Computed values

Formula	Space group	System	Theory	Remark	Result	expt.
beta-tin-type InSb	I-4m2	+1% biaxial strain in the (001) plane	DFT (PBEsol)	-	density of states within about 0.2 eV of the Fermi level 0.412 states/eV per atom; mean Fermi velocity 12.12 10⁵ m/s; energy relative to the unstrained cell 1.864 meV/atom; mean in-plane stress, positive in tension 0.990 GPa	-
yttrium scandium indium nitride YSc₄InN₆	Cm	uniaxial [010] strain of -1.5%	DFT (PBEsol)	-	theoretical band gap 0.43 eV	-
barium strontium zinc sulfide BaSr₇Zn₄S₁₂	Pm	-	PET-OMat-S (machine-learned potential)	-	volume 24.5 Å³/atom	-
B2 RuAl	Pm-3m	-	DFT (r2SCAN)	-	density of states within about 0.2 eV of the Fermi level 0.747 states/eV per atom; mean Fermi velocity 5.869 10⁵ m/s; shear modulus (Hill average) 118.6 GPa; Young's modulus (Hill average) 302.0 GPa; elastic constant C11 351.0 GPa; elastic constant C12 157.9 GPa	shear modulus 106 GPa (polycrystal, experimental column of Table 8), Young's modulus 271 GPa (polycrystal, experimental column of Table 8)
In₂PAs	R3m	-	DFT (r2SCAN)	-	formation energy -0.38 eV/atom	-
Ag₃Cl₂Br	P-6m2	-	revPBE+D3(BJ)	without LO-TO splitting	highest zone-center phonon 210 cm-1	-
cadmium manganese zinc telluride CdMn₂ZnTe₄	R3m	uniaxial strain ∥ [11-20]: +1.6%, transverse dimensions constant	DFT (PBE)	-	hole mass (harmonic mean over directions) 0.166 m_e; largest spin moment on one atom 4.305 μB; energy relative to the unstrained cell 1.469 meV/atom; uniaxial stress, positive in tension 0.932 GPa	-
strontium hafnium zirconium oxide Sr₃Hf₂ZrO₉	P4/mmm	+3% biaxial strain parallel to (001)	SevenNet-l3i5 (machine-learned potential)	-	energy relative to the unstrained cell 27.66 meV/atom; mean in-plane stress, positive in tension 9.661 GPa	-
tungsten rhenium selenide WReSe₄	P-6m2	-	optB88-vdW	doubtful: it includes the strain energy of another functional's geometry	formation energy -0.28 eV/atom	-
In₂BSb₃	Imm2	uniaxial [001] strain of +2.4%	LDA (VWN)	-	theoretical band gap 0.00 eV	-
B2 AuCd	Pm-3m	+1% biaxial strain in the (110) plane, other dimensions held	PET-OMAD-S (machine-learned potential)	-	energy relative to the unstrained cell 2.640 meV/atom; mean in-plane stress, positive in tension 2.249 GPa	-
Nb4N5	I4/m	-	DFT (PBEsol)	-	density of states within about 0.2 eV of the Fermi level 0.206 states/eV per atom	-